| Formula | Space group | System | Functional | Remark | Result | experiment |
|---|---|---|---|---|---|---|
| β-silicon nitride | - | (0001) facet, 7.3 Å slab | DFT (LDA) | - | electron affinity (EA) 4.19 eV | Si3N4 (amorphous): electron affinity 2.1 eV |
| orthorhombic tungsten ditelluride | - | - | SevenNet-0 (machine-learned potential) | doubtful: it includes the strain energy of another functional's geometry | formation enthalpy -0.17 eV atom⁻¹ | formation enthalpy -38 kJ/mol (single crystal, 298.15 K, fluorine combustion calorimetry) |
| r-boron nitride | #160 | free-standing 2D crystal, 4-layer slab | non-SCC DFTB+LJ (tight binding) | - | computed direct gap E$_{g}$,dir 3.935 eV | BN (hexagonal (h-BN), P63/mmc): smallest direct gap 6.45 eV (film, doped, 300 K, photocurrent excitation spectroscopy) |
| Ni$_{3}$Fe$_{2}$Mn | #47 | (110) facet, 8.1 Å slab | DFT (PBEsol) | - | work function Φ 4.91 eV | - |
| AlGaO$_{3}$ | #161 | (11$\bar{2}$0) facet, 7.4 Å slab | DFT (PBE) | - | electron affinity (EA) 4.89 eV | - |
| 3R-molybdenum ditelluride | #160 | free-standing 2D crystal, 3-layer slab | r2SCAN+rVV10 | doubtful | ionization potential 5.05 eV | MoTe2 (P63/mmc): ionisation energy 4.9 eV ((0001) face, photoemission) |
| scandium monogermanide (ScGe) | #63 | (110) facet, 11.1 Å slab | DFT (LDA) | - | electronic density of states near the Fermi level (within about 0.2 eV) 0.557 states/eV per atom | - |
| scandium aluminate (ScAlO$_{3}$) | #155 | point defect $\mathrm{Ge_{Al}}$, substituted fraction x = 1/8 | LAK | doubtful: it includes the strain energy of another functional's geometry | energy of substitution 5.75 eV | - |
| MoWGeSi$_{3}$ | #38 | (010) facet, 4.6 Å slab | DFT (PBEsol) | - | surface formation energy 2.24 J/m2 | - |
| GeBi2Se2Te2 | R3m | - | DFT (LDA) | - | computed direct gap E$_{g}$,dir 0.208 eV | - |
| Zn$_{5}$SSe$_{4}$ | #119 | - | Stillinger-Weber (force field) | without LO-TO splitting | highest Γ-point phonon frequency 434 1/cm | - |
| hcp yttrium | - | (11$\bar{2}$0) facet, 5.4 Å slab | PET-MAD-S 1.6 (machine-learned potential) | - | surface formation energy 1.09 J/m2 | - |
| BiSbSe$_{3}$ | #62 | (100) facet, 5.8 Å slab | DFT (r2SCAN) | - | electron affinity (EA) 4.43 eV | - |
| TaTiC | #160 | (11$\bar{2}$0) facet, 4.6 Å slab | DFT (PBEsol) | - | surface formation energy 3.40 J/m2 | - |
| HfScSi | #194 | - | DFT (PBEsol) | - | average volume per atom 18.0 Å³/atom | - |
| PtRhO$_{4}$ | #65 | point defect $\mathrm{Rh_{Pt}}^{×}$, 24-atom supercell | DFT (PBEsol) | - | mean outward relaxation of the nearest neighbours around the defect -0.010 angstrom; largest atomic shift in the host crystal 0.018 angstrom | - |
| HgSe | R3m | As substituting for Se, under -1.2% of biaxial strain in the (111) plane, 1 in 16 | DFT (PBEsol) | - | energy of substitution 1.00 eV | - |
| ScNaRbCsF$_{6}$ | #216 | - | DFT (r2SCAN) | doubtful: it includes the strain energy of another functional's geometry | formation enthalpy -3.58 eV atom⁻¹ | - |
| FeB-type PtY | - | (010) facet, 9.0 Å slab | DFT (LDA) | - | electronic density of states near the Fermi level (within about 0.2 eV) 0.600 states/eV per atom | - |
| Li$_{2}$BrCl | #74 | point defect $\mathrm{S_{Br}}$ (site 1 of 2), substituted fraction x = 1/8 | DFT (PBEsol) | - | unit-cell parameter a 7.374 angstrom; lattice parameter b 10.48 angstrom; c-axis length 7.469 angstrom; doped-site bond distance d$_{avg}$, averaged over the 6 nearest neighbours 2.607 angstrom; volume change per atom -0.852 % | - |
| wurtzite aluminum phosphide | - | (10$\bar{1}$0) facet, 16.8 Å slab | MS2 | doubtful: it includes the strain energy of another functional's geometry | surface formation energy 0.94 J/m2 | - |
| WThB$_{4}$ | #65 | point defect $\mathrm{Fe_{W}}$, substituted fraction x = 1/4 | r2SCAN+rVV10 | - | electronic density of states near the Fermi level (within about 0.4 eV) 0.240 states/eV per atom; spin polarization near the Fermi level -1.89 %; net μ$_{spin}$ per cell 3.673 μ_B; largest single-site spin moment (m$_{max}$) 2.742 μ_B | - |
| Bi2Sb2S3Te3 | Cm | (010) surface, 6.2 Å film | DFT (PBEsol) | doubtful: the cell's symmetry or starting geometry may have kept it from a lower structure | surface formation energy 0.36 J/m2 | - |
| rhodochrosite (manganese carbonate) | #167 | point defect $\mathrm{O_{i}}^{×}$, 40-atom supercell | DFT (PBE) | - | computed largest energy gap near the Fermi level 1.841 eV; computed energy separation between the highest filled and lowest empty states 1.841 eV | - |